First-principles data

crystal	symmetry	method	remark	average volume per atom [A^3/atom]	experiment
O3Pb2	P21/c	PBE+D3	-	15.8	volume 15.28 Å³/atom (diffraction)
defect chalcopyrite HgIn2Se4	-	LAK	-	31.1	volume 28.00 Å³/atom (diffraction)
CuLa3O2S3	Pnma	revPBE+D3	-	18.6	volume 19.20 Å³/atom (diffraction)
C40 CrSi2	P6222	revPBE	-	12.0	volume 12.02 Å³/atom (diffraction)
7M-Ca2O7Ta2	-	PBE+D3	-	12.9	Ca2O7Ta2 (Fd-3m): volume 12.67 Å³/atom (diffraction)
rock salt SSr	-	LAK	-	28.1	volume 27.26 Å³/atom (diffraction)
In3Pd2	P-3m1	PBE	-	20.7	-
Br2Zn	I41/acd	optB88-vdW	-	29.0	volume 29.42 Å³/atom (diffraction)
Co3O4	Fd-3m	optB88-vdW	-	9.4	volume 9.37 Å³/atom (diffraction)
TbInO3	P63cm	PBE	-	14.5	volume 14.14 Å³/atom (273 K, diffraction)
FeCr2O4	Fd-3m	revPBE+D3	D3 may have made this false	10.3	volume 10.50 Å³/atom (diffraction)
AlClO	Pmmn	HSEsol	-	15.6	volume 16.71 Å³/atom (diffraction)